Calculated properties

- K2CoPtF6 [P4/m]: r2SCAN+U volume 15 Å³ per atom
- TlAgSe [P4/nmm]: hybrid DFT (HSE06) computed band gap 0.8 eV
- AlSbO4 [P2/c]: DFT (r2SCAN) density 5.89 g/cm³, energy above competing phases 11 meV/atom, cohesive energy 5.22 eV/atom
- indium vanadate [I-4]: DFT (r2SCAN) net moment 0.0 μB per atom
- AlGeSbO6 [P312]: DFT (r2SCAN) computed least direct gap 3.16 eV
- AlCrO3 [R3c]: r2SCAN+U largest atomic moment 2.47 μB, magnetisation 0.77 T, lead of parallel spins over the best other order 8.4 meV per magnetic atom
- CsAgFe2Te4 [P2]: r2SCAN+rVV10 computed least direct gap 0.52 eV
- Ag2GeTe3 [Cmc2_1]: r2SCAN+rVV10 volume 31 Å³ per atom
- RhOF [Pmmn]: r2SCAN+D4 net moment 0.0 μB per atom
- UO3 [Cmmm]: DFT (r2SCAN) density 6.10 g/cm³, energy above competing phases 57 meV/atom, cohesive energy 6.66 eV/atom [experiment: UO3 (orthorhombic): density 8.34 g/cm³ (theoretical density)]
- YAlGe [Pnma]: DFT (r2SCAN) computed band gap 0.0 eV
- SrNi2Pd3 [P6/mmm]: DFT (r2SCAN) largest atomic moment 0.81 μB, magnetisation 0.24 T, size of the spin polarisation at Fermi level 70 %, lead of parallel spins over the best other order 8.7 meV per magnetic atom
- LiTi2Cl6 [P-1]: r2SCAN+U+rVV10 (remark: the magnetic order is undecided) largest atomic moment 1.19 μB, magnetisation 0.18 T, lead of parallel spins over the best other order 0.9 meV per magnetic atom
- KAuO2 [Cmcm]: DFT (PBE) volume 21 Å³ per atom [experiment: KAuO2 (Pmmm): volume 15.75 Å³/atom (diffraction)]
- Hg3Mn2Se5 [I-4m2]: r2SCAN+rVV10 density 6.77 g/cm³, cohesive energy 2.76 eV/atom
- NaBaN [P4/mmm]: DFT (r2SCAN) (remark: the magnetic order is undecided) net moment 0.0 μB per atom